Simulation summary

C₁₅H₁₆N₂ [P1̄] by r2SCAN+rVV10 → 2p-projected electron count per C site in the occupied bands 2.8, occupied C 2p band center relative to the valence band maximum -5.15 eV, 1s-projected electron count per H site in the occupied bands 0.7, occupied H 1s band center relative to the valence band maximum -6.00 eV, 2p-projected electron count per N site in the occupied bands 3.6, occupied N 2p band center relative to the valence band maximum -5.18 eV
Rb₃Ag₂MgBr₉ [P3̄m1] by r2SCAN+rVV10 → ε′(633 nm) 1.2, optical dielectric constant (imaginary part, 633 nm) 1.7
TiRu₄Sn₃ [I4/mmm] by r2SCAN → volume-normalized absorption cross section of a small nanosphere in water (400–700 nm) 7.8 μm²/μm³, volume-normalized absorption cross section of a small nanosphere in water (700–1350 nm) 3.2 μm²/μm³
CrFeP2 [Pmc21] by r2SCAN → d_NN(Fe–P) 2.26 Å, d_NN(Cr–P) 2.33 Å
CaNi₂Si [R3̄m] by r2SCAN → C11 221 GPa, C12 84.0 GPa, C13 32.2 GPa, C33 128 GPa, C44 19.1 GPa, C14 2.3 GPa
Ta₇Mo [Pmmm] by r2SCAN → lightness (L*) 73, CIELAB red-green coordinate a* 3, b* (CIELAB color) -2, chroma in the CIE L*a*b* colour space 4
Th₆PdSb₂ [P6̄2m] by r2SCAN+rVV10 → imaginary part of the interband dielectric function at 0.5 eV 117, imaginary part of the interband dielectric function at 0.75 eV 77, imaginary part of the interband dielectric function at 1 eV 62, imaginary part of the interband dielectric function at 1.25 eV 47, imaginary part of the interband dielectric function at 1.5 eV 39, imaginary part of the interband dielectric function at 2 eV 21
TaCo5 [Cmmm] by r2SCAN → imaginary part of the interband dielectric function at 0.5 eV 48, imaginary part of the interband dielectric function at 0.75 eV 39, imaginary part of the interband dielectric function at 1 eV 46, imaginary part of the interband dielectric function at 1.25 eV 40, imaginary part of the interband dielectric function at 1.5 eV 37, imaginary part of the interband dielectric function at 2 eV 33
KRuAsO6 [P312] by r2SCAN → r2SCAN band gap without spin-orbit coupling 0.33 eV
AmZnPO [R3̄m] by r2SCAN → ΔH_f -1.78 eV atom⁻¹
La₂Pt₅Ge [Cm] by r2SCAN → product of resistivity and electron mean free path along the least favourable axis 35.3 ×10⁻¹⁶ Ω m²
Rb₂MgZnF₆ [Fm3̄m] by r2SCAN → convex hull distance ΔE_hull 1 meV/atom, atomisation energy per atom 4.17 eV atom⁻¹, calculated density 4.57 g/cm³
Ti2FePdPt2Al2 [P-4m2] by r2SCAN → EFG asymmetry parameter η at the Pd site 0.00, absolute value of eQV_zz/h at the palladium nucleus 15.0 MHz, position of the highest-frequency peak in the palladium NQR spectrum 4.49 MHz, V_zz(Al) -0.21 ×10²¹ V/m², EFG asymmetry parameter η at the Al site 0.03, absolute value of eQV_zz/h at the aluminum nucleus 0.759 MHz
Gd₃ZnO [Pm3̄m], Gd-155 Mossbauer data by r2SCAN → Gd isomer shift relative to the SmPd₃ source 0.34 mm/s, nuclear quadrupole coupling constant of gadolinium -5.05 mm/s, V_zz(Gd) -11.5 ×10²¹ V/m²
AcAlIrO₆ [P312] by HSE06 → theoretical direct gap E_g^dir 1.95 eV
Gd2Mn2O5S2 [I4/mmm] by HSE06 → theoretical VBM–CBM gap 0.29 eV
VPd₁₄Zn [P4/mmm] by r2SCAN → product of resistivity and electron mean free path along the least favourable axis 13.9 ×10⁻¹⁶ Ω m², charge-current spin polarization P_j -13 %
NaTiO₂ [C2/m] by HSE06 → theoretical VBM–CBM gap 2.26 eV
Co₃IrGa₄ [I4/mmm] by r2SCAN → reflectivity at 450 nm 42 %, reflectivity at 550 nm 48 %, reflectivity at 633 nm 51 %, reflectivity at 650 nm 51 %
FeRh₃Ir [P2₁/m] by r2SCAN → Fe 3d contribution to N(E_F) in states per eV per Fe atom 0.63, Rh 4d contribution to N(E_F) in states per eV per Rh atom 0.95, Ir 5d contribution to N(E_F) in states per eV per Ir atom 0.93
CuGaF₅ [Immm] by HSE06 → theoretical VBM–CBM gap 4.72 eV
NdCo₄B [P6/mmm] by r2SCAN (remark: metallic, and in good metals electrons carry most of the heat) → bulk modulus divided by modulus of rigidity 2.18, compressional wave velocity 5.46 km s⁻¹, transverse acoustic velocity 2.91 km s⁻¹, average acoustic velocity 3.25 km s⁻¹, Debye temperature T_D 414 K, κ_L,min 1.1 W/(m·K)
ScGa₃ [R3̄m] by r2SCAN → Bader partial charge averaged over Sc sites 1.43 e, Bader partial charge averaged over Ga sites -0.48 e
Ca₆Pb₂N [Fm3̄m] by r2SCAN → total spin mag. moment incl. SO coupling 0.97 μB per formula unit
Ca₂Pd₃P₄ [I4/mmm] by r2SCAN → width of the photon-energy range with hyperbolic dispersion 0.00 eV, mean interband ε″ (800–2500 nm) 28
Cs₃SrCu₂(SCN)₇ [I4̄2m] by r2SCAN → convex hull distance ΔE_hull 147 meV/atom, atomisation energy per atom 4.77 eV atom⁻¹, calculated density 2.89 g/cm³ [experimental value: Cs3SrCu2(SCN)7 (tetragonal): density 2.882 g/cm³ (single crystal)]
CuZrTiSe₄ [Imma] by r2SCAN → 3d-projected electron count per Cu site in the occupied bands 9.7, Cu 3d-band center vs. E_F (occupied states) -2.37 eV, 4d-projected electron count per Zr site in the occupied bands 2.7, 3d-projected electron count per Ti site in the occupied bands 2.7, Ti 3d-band center vs. E_F (occupied states) -2.49 eV, 4p-projected electron count per Se site in the occupied bands 4.7
CaCrO₃ [P1̄] by HSE06 → maximum absolute local magnetic moment on Cr (atomic-sphere integration) 1.64 μ_B [experimental value: CaCrO3 (perovskite, Pnma): ordered moment 1.2 μB (for Cr, quoted experimental value)]
LiTlSrBr4 [P21/m] by r2SCAN + SOC → E_g (r2SCAN+SOC) 4.00 eV
YAg3Sc2Te6 [C2/m] by r2SCAN+rVV10 → rate of change of the band gap with pressure -40.6 meV/GPa, theoretical bandgap volume deformation potential α_V 2.32 eV, theoretical logarithmic volume derivative of the minimum direct bandgap 1.73 eV, modulus of hydrostatic compression 57.0 GPa
C₅H₅NO₃S [P2₁/c] by r2SCAN + SOC → valence-band spin splitting 0.00 meV, valence-band spin-splitting coefficient α 0.00 eV Å, spin splitting Δ_CB 0.00 meV, SOC-induced spin-splitting parameter α (conduction band) 0.00 eV Å
Mg2SeS [I-42d] by r2SCAN → bulk modulus divided by modulus of rigidity 2.82, compressional wave velocity 5.44 km s⁻¹, transverse acoustic velocity 2.67 km s⁻¹, average acoustic velocity 3.00 km s⁻¹, Debye temperature T_D 308 K, κ_L,min 0.71 W/(m·K)